{"formula": "InSb (indium monoantimonide)", "case": "(110) surface, slab thickness = 13.8 Å", "xc": "WC", "remark": "doubtful: it includes the strain energy of another functional's geometry", "surface energy γ [J m⁻²]": 0.5}
{"formula": "Hf3W3Mo2N8", "sg": "Pm", "xc": "LDA", "formation enthalpy [eV atom⁻¹]": -1.2}
{"formula": "Ge4Si", "sg": "C2/m", "xc": "SevenNet-0 (machine-learned potential)", "volume per atom [Å³ per atom]": 23}
{"formula": "NiSi2P3", "case": "(010) film, about 11 Å thick (on the ordered crystal's own axes), with As for the outermost P", "xc": "r2SCAN", "mean density of states in a window of roughly ±0.2 eV centred on EF [states/eV per atom]": 0.387}
{"formula": "spinel cadmium selenochromite", "sg": "Fd-3m", "case": "Se_{i}^{0}, 28-atom supercell", "xc": "rSCAN", "total spin moment per cell [μB]": 24, "largest on-site spin moment [μB]": 3.153}
{"formula": "PbSnO2", "sg": "P4mm", "case": "atomically thin sheet, N = 2 layers", "xc": "rev-vdW-DF2", "cleavage energy Ecl [J m⁻²]": 0.6}
{"formula": "ordered Sn0.75Ge0.25Te0.5Se0.5", "sg": "Cm", "xc": "r2SCAN", "remark": "doubtful: it includes the strain energy of another functional's geometry", "alloy formation enthalpy from the R3m parent compounds Sn3GeTe4 and Sn3GeSe4 [meV/atom]": 13.37}
{"formula": "PdCoSi4", "sg": "P4/mmm", "xc": "LDA (VWN)", "mean density of states in a window of roughly ±0.4 eV centred on EF [states/eV per atom]": 0.230}
{"formula": "InP (indium monophosphide)", "xc": "PBE", "volume per atom [Å³ per atom]": 26, "experiment": "volume = 25.03 Å³/atom (diffraction)"}
{"formula": "TiMoTe4", "sg": "P-6m2", "xc": "LDA", "mean density of states in a window of roughly ±0.4 eV centred on EF [states/eV per atom]": 0.430}
{"formula": "Hf2ZrTi2N5", "sg": "C2/m", "case": "neutral N vacancy (next to 2 Hf, 2 Ti and 2 Zr), 30-atom cell, from the pure elements", "xc": "PBEsol", "formation energy E_f [eV]": 3.2}
{"formula": "WMo4C5", "sg": "Amm2", "case": "(010) surface, 14.5 Å film", "xc": "r2SCAN", "mean density of states in a window of roughly ±0.2 eV centred on EF [states/eV per atom]": 0.314}
{"formula": "K2NiF4-type Sr2MnO4", "case": "(001) surface, slab thickness = 18.8 Å", "xc": "PBE", "remark": "not the ground state", "magnetic moment per atom [μ_B/atom]": 0.4}
{"formula": "W2Se3Te", "sg": "Cm", "case": "neutral Te-on-W antisite (site 2 of 3), 24-atom cell, from the pure elements", "xc": "r2SCAN+rVV10", "remark": "doubtful: it includes the strain energy of another functional's geometry", "formation energy E_f [eV]": 4.1}
{"formula": "Ta2Si (ditantalum silicide)", "sg": "Ibam", "case": "Ga_{Si}, doped at 1 in 8, biaxially strained by -1% in the (100) plane", "xc": "LDA", "unit-cell parameter a [Å]": 6.032, "b [Å]": 6.172, "c-axis lattice parameter [Å]": 4.959, "average nearest-neighbor distance at the 10-coordinate dopant site [Å]": 2.596, "change in average atomic volume [%]": 0.321}
{"formula": "CaInAl2As", "sg": "P3m1", "case": "(11-20) surface, 8.8 Å film", "xc": "revPBE", "remark": "doubtful", "mean density of states in a window of roughly ±0.2 eV centred on EF [states/eV per atom]": 0.328}
{"formula": "ordered Sn0.25Ge0.75", "sg": "R3m", "case": "(11-20) surface, hydrogen-terminated film, 6.3 Å thick", "xc": "PBEsol", "EA [eV]": 3.6}
{"formula": "chalcopyrite MgSiP2", "sg": "I-42d", "xc": "PBEsol", "formation enthalpy [eV atom⁻¹]": -0.4}
{"formula": "CdSiS3", "sg": "P3m1", "case": "atomically thin sheet, 1-layer slab", "xc": "PBEsol", "N(EF) [states/eV per atom]": 0.320}
{"formula": "LiCl (lithium chloride)", "sg": "R-3m", "case": "Zn_{Li}, doped at 1 in 16, biaxially strained by +1% in the (111) plane", "xc": "PBEsol", "substitution energy [eV]": 3.9}
{"formula": "TiCrC2", "sg": "R-3m", "case": "(11-20) surface, slab thickness = 8.8 Å", "xc": "PBE", "remark": "doubtful", "mean density of states in a window of roughly ±0.2 eV centred on EF [states/eV per atom]": 0.451}
{"formula": "ordered ScSbSe0.5Te2.5", "sg": "Cm", "case": "atomically thin sheet, N = 2 layers", "xc": "PBEsol", "remark": "doubtful: the gap is so narrow that the bands may be crossed or inverted", "calculated lowest direct band-gap energy E_dir [eV]": 0.250}
{"formula": "TlNaF2", "sg": "R-3m", "xc": "PET-MAD-S 1.6 (machine-learned potential)", "volume per atom [Å³ per atom]": 16}
{"formula": "rocksalt rubidium chloride", "case": "(001) surface, slab thickness = 6.5 Å", "xc": "PBE+D3(BJ)", "calculated lowest direct band-gap energy E_dir [eV]": 4.789, "experiment": "bulk RbCl (NaCl structure, Fm-3m): band gap = 8.5 eV"}
{"formula": "HfCl4 (hafnium(IV) chloride)", "sg": "P2/c", "xc": "PBE+D3(BJ)", "volume per atom [Å³ per atom]": 28, "experiment": "volume = 27.35 Å³/atom (diffraction)"}
{"formula": "beta-PtI2", "sg": "P21/c", "case": "(010) surface, 12.8 Å film", "xc": "PBE", "remark": "doubtful: it includes the strain energy of another functional's geometry", "surface energy γ [J m⁻²]": 0.4}
{"formula": "β-MgCl2", "sg": "P-3m1", "case": "sheet, 3 layers", "xc": "PBE0@PBE", "calculated lowest direct band-gap energy E_dir [eV]": 7.939, "experiment": "bulk MgCl2 (R-3m): band gap = 9.2 eV"}
{"formula": "ordered Mg0.8Zn0.2O", "sg": "C2/m", "case": "(100) surface, slab thickness = 17.2 Å", "xc": "r2SCAN+rVV10", "calculated lowest direct band-gap energy E_dir [eV]": 0.573}
{"formula": "ordered MoSe0.25S0.75Te", "case": "Ta_{Mo} (next to 2 S, 1 Se and 3 Te) in a sheet, substituted fraction x = 1/16", "xc": "r2SCAN", "remark": "doubtful: it includes the strain energy of another functional's geometry", "substitution energy [eV]": -0.5}
{"formula": "Bi3SbTe4Se2", "case": "atomically thin sheet", "xc": "LDA", "formation enthalpy [eV atom⁻¹]": -0.1}
{"formula": "rh-diindium trioxide", "case": "(0001) surface, slab thickness = 12.1 Å", "xc": "PBEsol", "surface energy γ [J m⁻²]": 1.2}
{"formula": "MoNbAs2", "sg": "P-3m1", "case": "(10-10) surface, slab thickness = 11.5 Å", "xc": "PBEsol", "surface energy γ [J m⁻²]": 1.6}